Calculated properties

PdNiGeSi (Pmn21) | SevenNet-0 (machine-learned potential) (remark: doubtful: it relaxed to a cell whose proportions differ from the given one's by over 8%) | volume: 14.3 Å³ per atom
germanium oxide, (0001)-oriented film, with a thickness of about 10 Å | GGA-PBE | electron affinity: 4.93 eV
alpha-cristobalite SiO2 (P41212), (001) surface, 7.1 Å film | HSE06@PBE | theoretical smallest direct gap: 5.443 eV; vs experiment: bulk SiO2 (P42/mnm): optical gap 8.75 eV (single crystal, 290 K, optical absorption threshold)
hafnium zirconate (Pc), neutral vacancy on the O sublattice (site 1 of 4), 24 atoms/cell | GGA-PBE | theoretical widest gap near the Fermi level: 2.950 eV | theoretical gap between filled and empty levels: 0.728 eV
zinc tin trioxide(100) slab (C2/m), slab thickness = 19.0 Å | PET-MAD-S 1.6 (machine-learned potential) | surface energy: 0.75 J/m²
MgBe2As2(11-20) slab (P-3m1), slab thickness = 3.8 Å | HSE06@PBE | theoretical smallest direct gap: 2.465 eV
Ge5SiP6 (Cm) | PET-OMat-S+D3(BJ) (machine-learned potential) | bulk modulus: 46 GPa
W3VS8 (Pmm2) | PET-OMAD-S (machine-learned potential) (remark: doubtful: it includes the strain energy of another functional's geometry) | formation energy: -0.94 eV per atom
scandium(III) oxide (R-3c), Pb on the Sc site, with 6.25% lead | HSE | theoretical widest gap near the Fermi level: 2.562 eV | theoretical gap between filled and empty levels: 1.121 eV | net spin moment of the cell: 1 μB | largest spin moment on one atom: 0.158 μB; vs experiment: undoped Sc2O3 (bixbyite, Ia-3): band gap 6.3 eV
HfTiN2 (Pmmm), C on the N site (next to 2 Hf and 4 Ti), biaxial ε∥ = +0.5% in (100) ({110} in cubic indices), 1/16 substitution | GGA-PBE (remark: doubtful: it includes the strain energy of another functional's geometry) | substitution energy: 1.58 eV
Ta3WMo2 (Amm2) | SevenNet-0 (machine-learned potential) | volume: 17.1 Å³ per atom
Pt2S2SeTe (Pm), As substituting for Te, 25% As | PBE+D3(BJ) | density of states within about 0.4 eV of the Fermi level: 0.218 states/eV per atom